Computed values

compound  symmetry  case  method  remark  E_vac − E_CBM [eV]  expt.
In4P3Sb  #160  (11-20) slab, thickness t = 8.5 Å  DFT (r2SCAN)  -  3.84  -
AgScBaS2Se  #63  (110) slab, thickness t = 7.7 Å  DFT (PBEsol)  -  2.79  -
Sn2CaTe3  #164  (11-20) slab, thickness t = 8.9 Å  DFT-LDA  -  3.68  -
Ga5PAs3Sb  #8  (010) slab, thickness t = 4.0 Å  HISS+SOC  -  3.47  -
HgSbTeI  Cm  (010) surface, 10.6 Å film  hybrid DFT (HSE06)  -  3.85  -
Al4N2PAs  #156  (11-20) slab, thickness t = 3.5 Å  DFT (PBEsol)  -  3.22  -
beta-TaNO  #14  (110) slab, thickness t = 7.0 Å  DFT-LDA  -  3.87  -
Ga2AlAsTe3  Cm  (010) surface, 4.1 Å film  hybrid DFT (HSE06)  -  3.43  -
ZnO  #160  (11-20) slab, thickness t = 8.1 Å  DFT (PBEsol)  -  4.76  ZnO (P63mc): electron affinity = 4.38 eV ((11-20) face)
orthorhombic PdS2  -  sheet, 2 layers thick  r2SCAN+rVV10  -  4.50  -
BiYO2I2  #99  sheet, 1-layer  rVV10  doubtful  4.53  -
HgCaBr2  #166  (11-20) slab, thickness t = 14.5 Å  HSE12s+SOC  doubtful: the result may owe much to the strain of another method's geometry  2.60  -
NaIBr3  P-1  (100) surface, 11.1 Å film  hybrid DFT (HSE06)  -  4.64  -
TiSn4S9Se  Cm  sheet, 2 layers  DFT-LDA  -  6.06  -
YFBr2  -  tellurium dopant on a bromine site (Te(Br)) in a sheet, on 1 of 18 sublattice sites  r2SCAN+rVV10  -  5.47  -
CdBa2B2O6  -  (100) film, thickness ≈ 8 Å, Pb substituted for the outermost Ba  PBEsol+SOC  -  3.27  -